We ran r2SCAN + SOC on C₁₀H₁₀BrO₅P (space group P1̄) and found that its valence-band spin splitting Δv is 0.00 meV, its linear-in-k valence-band spin-splitting parameter is 0.00 eV Å, its conduction band spin-splitting energy is 0.00 meV and its SOC-induced spin-splitting parameter α (conduction band) is 0.00 eV Å.
When Ba₂LaBiO₆ (barium lanthanum bismuth oxide) (space group C2/m) is calculated with r2SCAN shifted to the HSE06 gap, the nb(589 nm) is 2.08, the index of refraction at 24° to the a-axis for a wavelength of 589 nm is 2.09 and the refractive index (589 nm, 11° from c) is 2.11.
When MgNbB₄ (magnesium niobium boride) (space group Immm) is calculated with r2SCAN, the E_f is -0.51 eV atom⁻¹.
We ran r2SCAN on Th₃Ni₃Sn₄ intermetallic (space group I4̄3d) and found that its Fermi-level DOS projected onto Th 6d orbitals (per eV per Th atom) is 0.88, its Fermi-level DOS projected onto Th 5f orbitals (per eV per Th atom) is 0.41, its Fermi-level DOS projected onto Ni 3d orbitals (per eV per Ni atom) is 0.78, its Fermi-level DOS projected onto Sn 5s orbitals (per eV per Sn atom) is 0.042 and its Fermi-level DOS projected onto Sn 5p orbitals (per eV per Sn atom) is 0.94.
We ran r2SCAN+rVV10 on Ni₁₁Ge₂Te₄ (space group P4mm) and found that its shortest Ni–Ge bond length is 2.46 Å, its shortest Ni–Ni distance is 2.46 Å and its shortest Ni–Te bond length is 2.47 Å.
We ran r2SCAN on V₆ZnAl₅ intermetallic (space group Immm) and found that its largest sphere-integrated spin magnetic moment is 1.76 μB.
When Ca2Pt3Ga4Si (space group P-4m2) is calculated with r2SCAN, the Bader partial charge averaged over Ca sites is 1.44 e, the Bader partial charge averaged over Pt sites is -1.41 e, the Bader partial charge averaged over Ga sites is 0.39 e and the Bader partial charge averaged over Si sites is -0.20 e.
We ran r2SCAN+U+rVV10 on Li2TlMnCl6 (space group P-1) and found that its shortest Mn–Cl bond length is 2.33 Å, its shortest Li–Cl bond length is 2.41 Å and its shortest Tl–Cl bond length is 3.12 Å.
We ran r2SCAN on BaNiIrCu intermetallic (space group R3m) and found that its Fermi-level DOS projected onto Ba 5d orbitals (per eV per Ba atom) is 0.085, its Fermi-level DOS projected onto Ni 3d orbitals (per eV per Ni atom) is 0.49, its Fermi-level DOS projected onto Ir 5d orbitals (per eV per Ir atom) is 0.68 and its Fermi-level DOS projected onto Cu 3d orbitals (per eV per Cu atom) is 0.20.
We ran r2SCAN on NdAgP₄O₁₂ (space group P2₁/c) and found that its Bader volume averaged over Ag sites is 19.7 Å^3, its Bader volume averaged over Nd sites is 16.1 Å^3, its Bader volume averaged over P sites is 2.8 Å^3 and its Bader volume averaged over O sites is 15.5 Å^3.
When MgAg₃ intermetallic (space group I4/mmm) is calculated with r2SCAN, the plasma energy ħω_p is 8.82 eV, the rms band velocity at the Fermi level is 13.9 ×10⁵ m/s, the figure of merit ρ0λ is 8.90 ×10⁻¹⁶ Ω m², the lowest Drude plasma frequency is 8.63 eV, the highest plasma frequency ωp in any direction is 9.19 eV and the ρ0λ along the best axis is 8.17 ×10⁻¹⁶ Ω m².
When CuUCl6 (space group C2/m) is calculated with r2SCAN+rVV10, the magnitude of the U spin magnetic moment with spin-orbit coupling is 1.08 μB and the total spin magnetic moment with spin-orbit coupling is 0.93 μB per formula unit.
When Hf₂FeZn intermetallic (space group P4/mmm) is calculated with r2SCAN, the product of resistivity and electron mean free path along the least favourable axis is 18.1 ×10⁻¹⁶ Ω m² and the transport spin polarization is 29 %.
When Sr2Ca2Sb2O (space group I4/mmm) is calculated with r2SCAN+rVV10, the absolute value of eQV_zz/h at the calcium nucleus is 4.16 MHz, the highest NQR transition frequency for Ca is 0.891 MHz, the principal component of the electric field gradient at the antimony site is 0.35 ×10²¹ V/m², the EFG asymmetry (Sb) is 0.00, the absolute value of eQV_zz/h at the antimony nucleus is 4.56 MHz and the highest NQR transition frequency for Sb is 1.37 MHz.
We ran r2SCAN+rVV10 on NaB₃H₈ (space group Pmn2₁) and found that its shortest B–H bond length is 1.20 Å and its shortest Na–H bond length is 2.28 Å.
When Ca₂Mg₃Ni₂ intermetallic (space group C2/m) is calculated with r2SCAN, the shortest Mg–Ni bond length is 2.62 Å and the shortest Ca–Ni bond length is 2.95 Å.
We ran r2SCAN on NaBiHgF₆ (sodium bismuth mercury fluoride) (space group P3) and found that its Bader volume averaged over Na sites is 8.5 Å^3, its Bader volume averaged over Bi sites is 15.2 Å^3, its Bader volume averaged over Hg sites is 16.1 Å^3 and its Bader volume averaged over F sites is 12.9 Å^3.
When NaRaSc(BO3)2 (space group R-3) is calculated with r2SCAN shifted to the HSE06 gap, the direct absorption edge (α = 1 μm⁻¹) is 6.22 eV, the calculated onset–gap separation (E_onset − E_gap) is 0.87 eV, the direct absorption edge (α = 10 μm⁻¹) is 6.56 eV, the linear absorption coefficient (direct transitions, 589 nm) is 0.00 per μm and the ideal solar cell efficiency for a 0.5 μm thick absorber with direct absorption only is 0.0 %.
We ran r2SCAN on TiAu4Zn (space group C2/m) and found that its elastic modulus c46 is -6.8 GPa.
We ran r2SCAN+rVV10 shifted to the HSE06 gap on K₂Au₂NpSe₄ (potassium gold neptunium selenide) (space group C2/m) and found that its calculated onset–gap separation (E_onset − E_gap) is 0.18 eV, its direct absorption edge (α = 10 μm⁻¹) is 2.17 eV, its linear absorption coefficient (direct transitions, 589 nm) is 7.4 per μm and its ideal solar cell efficiency for a 0.5 μm thick absorber with direct absorption only is 26.2 %.
We ran r2SCAN on HgVTeO₆ (space group C2/c) and found that its tellurium 5p occupation number per atom is 1.2, its DOS-weighted average of E − E_VBM over occupied Te 5p states is -6.72 eV, its oxygen 2p occupation number per atom is 5.0 and its DOS-weighted average of E − E_VBM over occupied O 2p states is -3.99 eV.
We ran r2SCAN+rVV10 on Ba₂AuZnN (barium gold zinc nitride) (space group P2₁/m) and found that its elastic modulus c46 is 3.5 GPa.
We ran r2SCAN on Mg₂AgZn₃ intermetallic (space group Fmmm) and found that its Bader volume averaged over Mg sites is 6.3 Å^3, its Bader volume averaged over Ag sites is 26.1 Å^3 and its Bader volume averaged over Zn sites is 20.8 Å^3.
When Pt₂AuZn intermetallic (space group R3̄m) is calculated with r2SCAN, the Bader volume averaged over Pt sites is 17.2 Å^3, the Bader volume averaged over Au sites is 16.8 Å^3 and the Bader volume averaged over Zn sites is 10.4 Å^3.
We ran r2SCAN on VO₂F (space group P1) and found that its vanadium 3d occupation number per atom is 2.8, its DOS-weighted average of E − E_VBM over occupied V 3d states is -3.57 eV, its oxygen 2p occupation number per atom is 4.6, its DOS-weighted average of E − E_VBM over occupied O 2p states is -2.42 eV, its fluorine 2p occupation number per atom is 5.6 and its DOS-weighted average of E − E_VBM over occupied F 2p states is -3.91 eV.
When PdPt₄InGe (palladium platinum indium germanide) (space group P4/mmm) is calculated with r2SCAN, the indium 5p occupation number per atom is 2.0, the EF-referenced center of mass of the occupied In 5p partial DOS is -4.18 eV, the germanium 4s occupation number per atom is 1.4, the EF-referenced center of mass of the occupied Ge 4s partial DOS is -9.89 eV, the germanium 4p occupation number per atom is 2.8 and the EF-referenced center of mass of the occupied Ge 4p partial DOS is -4.66 eV.
We ran r2SCAN on La₃Ir₂Ga₃ intermetallic (space group Cmcm) and found that its gallium 4s occupation number per atom is 1.2, its EF-referenced center of mass of the occupied Ga 4s partial DOS is -6.43 eV, its gallium 4p occupation number per atom is 2.0 and its EF-referenced center of mass of the occupied Ga 4p partial DOS is -2.44 eV.
We ran r2SCAN+rVV10 on C₅H₅ClN₂ (space group P2₁/c) and found that its hole effective mass at 3 degrees from the crystallographic a direction is 1.8 m₀, its effective mass of holes in the b direction is 11 m₀ and its hole effective mass at 3° from the normal to the ab plane is 49 m₀.
When Na2Pd3O4 (space group Immm) is calculated with r2SCAN shifted to the HSE06 gap, the n∞ is 2.56, the optical permittivity ε_opt is 6.53, the refractive index n (λ = 589 nm) is 2.80, the zero-frequency electronic birefringence Δn(0) is 0.486, the birefringence value (Δn) at λ = 589 nm is 0.709 and the direct absorption edge (α = 1 μm⁻¹) is 2.82 eV.
When MoMnCo₂ intermetallic (space group Fm3̄m) is calculated with r2SCAN, the real part of the dielectric function at 633 nm is 18 and the ε2 at 633 nm is 45.
We ran r2SCAN on BaSO4 (space group I41/amd) and found that its volume per atom is 14.4 Å³ per atom. Experimentally, BaSO4 (Pnma) has a volume of 14.44 Å³/atom (diffraction).
We ran r2SCAN+U on TiF3 (space group C2/c) and found that its bulk modulus B is 17 GPa.